When Cd8 Hg1 S2 Se10 Zn3 (space group P1) is calculated with AM05, the theoretical widest gap in the density of states around EF is 0.530 eV and the theoretical occupied-unoccupied gap is 0.530 eV.

We ran LDA on substitutional As on the Se site (As(Se)) in ordered W0.5Mo0.5S1.5Se0.5 (space group P3m1) (substituted fraction x = 1/4) (remark: doubtful) and found that its net spin magnetization integrated over the cell is 0.000 μ_B and its highest spin moment of any atom is 0.000 μ_B.

When Sc substituting for W in WTaTe4 (space group P-6m2) (11.1% Sc) is calculated with rev-vdW-DF2, the D(E) averaged from about 0.4 eV below to about 0.4 eV above EF is 0.514 states/eV per atom.

When substitutional Cu on the Ir site (Cu(Ir)) in Ir1 Ni1 Si2 (space group Pmn2_1) (x_Cu = 12.5%) is calculated with LDA, the D(E) averaged from about 0.4 eV below to about 0.4 eV above EF is 0.229 states/eV per atom.

We ran PBE on PbCd5SeS4Te (space group Cm) and found that its CBM effective mass is 0.27 m_0.

When the (110) surface of Ba2CaMoO6 (space group Fm-3m) (8.8 Å film) is calculated with PW91 (remark: doubtful: it includes the strain energy of another functional's geometry), the surface energy is 0.98 J m⁻².

We ran PBEsol on ordered Ga0.75Al0.25N (space group Pm) and found that its theoretical E_gap is 2.24 eV. Experiment gives Ga0.75Al0.25N (alloy, P63mc) a band gap of 3.95 eV (film, 106 nm, 300 K, spectroscopic ellipsometry).

We ran PBE on the (110) surface of LiAgF2 (space group I-42d) (9.2 Å film) and found that its EA is 4.36 eV.

We ran r2SCAN on the (11-20) surface of B2 N1 P1 (space group R3m) (7.2 Å slab) and found that its average nearest-neighbor distance is 1.632 angstrom, its film thickness (nucleus to nucleus) is 6.609 angstrom and its shortest interatomic distance is 1.475 angstrom.

When a sheet of I6 Na2 Re1 (space group R-3) (1-layer-thick film) is calculated with rev-vdW-DF2, the EA is 5.34 eV.

When ordered Hf0.5Ti0.5SnS4 (space group P1) is calculated with PBE+D3(BJ), the length of lattice vector a is 3.574 angstrom, the unit-cell parameter b is 6.302 angstrom and the lattice constant c is 12.03 angstrom.

We ran PBE on lonsdaleite Si and found that its volume is 20.4 A^3/atom. In the lab, Si (Fd-3m) shows a volume of 20.02 Å³/atom (298 K, diffraction).

We ran PBE+D3 on substitutional Cd on the Al site (Cd(Al)) in Al2 As1 O8 P1 (space group I-4) (substituted fraction x = 1/4) (remark: doubtful: it includes the strain energy of another functional's geometry) and found that its substitution energy E_sub is 7.14 eV.

When the (100) surface of ScAu2 (space group I4/mmm) (8.8 Å film) is calculated with PW91, the D(E) averaged from about 0.2 eV below to about 0.2 eV above EF is 0.554 states/eV per atom.

We ran PET-OMAD-S+D3(BJ) (machine-learned potential) on ordered BiAsSe0.5Te2.5 (space group P2/m) and found that its bulk modulus B0 is 47 GPa.

We ran PBEsol on the (11-20) surface of ordered AlP0.6As0.4 (space group R3m) (7.9 Å slab) and found that its EA is 4.43 eV.

When a neutral Ta vacancy (V(Ta)) (site 2 of 3) in Al2 C2 Ta3 Ti1 (space group P3m1) (32-atom cell, μi = μi(pure element)) is calculated with TPSS (remark: doubtful: it includes the strain energy of another functional's geometry), the E_f is 3.95 eV.

We ran PBE+D3(BJ) on a sheet of ordered InTe0.25Se0.25S0.5 (space group Cm) (2-layer stack) and found that its average nearest-neighbor distance is 2.597 angstrom, its thickness between the outermost atoms is 14.06 angstrom and its mean layer spacing is 8.423 angstrom.

When GeC7 (space group P-43m) is calculated with PBEsol, the transverse elastic wave velocity in the polycrystal is 8.341 km s⁻¹ and the elastic-constant Debye temperature TD is 1419 K.

We ran PET-OMat-S (machine-learned potential) on Hf2TaNb2C5 (space group C2/m) and found that its volume is 11.8 A^3/atom.

We ran PBEsol on the (001) surface of Ag1 Ge1 Zr1 (space group I4/mmm) (14.3 Å slab) and found that its D(E) averaged from about 0.2 eV below to about 0.2 eV above EF is 0.478 states/eV per atom.

When the (100) surface of Co1 Ge1 Pt1 Si1 (space group P2_1) (9.6 Å slab) is calculated with optB86b-vdW, the work function φ is 4.82 eV.

When the (111) surface of W (3.6 Å slab) is calculated with WC (remark: doubtful: it includes the strain energy of another functional's geometry), the surface energy is 3.80 J m⁻². Experiment gives W (Im-3m) a mean surface energy of 2.8 J/m² (solid-vapor surface).

When a neutral Li self-interstitial (Li(i)) in ordered LiCl0.5Br0.5 (space group P3m1) (36-atom cell, μi = μi(pure element)) is calculated with MACE-MPA-0 (machine-learned potential), the E_f is -0.54 eV.

We ran r2SCAN on Al2 Pt1 (space group I4/mcm) and found that its volume is 16.1 A^3/atom. As measured, Al2 Pt1 (Fm-3m) has a volume of 17.20 Å³/atom (diffraction).

When the (100) surface of IrPtSi2 (space group Pmn21) (7.1 Å film) is calculated with LDA (remark: doubtful: it includes the strain energy of another functional's geometry), the surface energy is 2.33 J m⁻².

When La3AgAu3Sn4 (space group Cm) is calculated with PET-MAD-S 1.6 (machine-learned potential), the bulk modulus B0 is 68 GPa.

When Ag2 Ge1 S3 (space group Cmc2_1) is calculated with PBE, the length of lattice vector a is 11.97 angstrom, the unit-cell parameter b is 7.047 angstrom, the lattice constant c is 6.541 angstrom, the mass density is 4.629 g cm⁻³, the average nearest-neighbor distance is 2.339 angstrom and the average bond length from Ge to its 4 closest atoms is 2.283 angstrom. When Ag2 Ge1 S3 (Cmc21) is measured, a = 11.79, b = 7.075, c = 6.342 Å (powder XRD refinement, on the paper's own axes) and the density is 4.828 g/cm³ (orthorhombic, calculated from lattice parameters, X-ray).

When substitutional Fe on the Mn site (Fe(Mn)) in thortveitite-type Mn2V2O7 (substituted fraction x = 1/6) is calculated with HSE06 (remark: not the ground state; doubtful), the theoretical widest gap in the density of states around EF is 0.979 eV. When undoped Mn2V2O7 (beta, monoclinic thortveitite-like, C2/m) is measured, the band gap is 1.75 eV (powder, UV-vis diffuse reflectance).

When substitutional As on the Te site (As(Te)) (site 4 of 4) in a sheet of ordered W0.5Mo0.5Te2 (x_As = 12.5%) is calculated with r2SCAN, the D(E) averaged from about 0.4 eV below to about 0.4 eV above EF is 0.306 states/eV per atom.

We ran PBE on Hf3 N1 Sc1 (space group Cmcm) and found that its volume is 18.6 A^3/atom.

We ran r2SCAN on substitutional Ge on the Sb site (Ge(Sb)) in Sb2 Se2 Te1 (space group R-3m) (1 in every 14, with +3% equibiaxial strain parallel to (0001) in the ordered crystal's frame) (remark: doubtful: it includes the strain energy of another functional's geometry) and found that its substitution energy E_sub is 0.57 eV.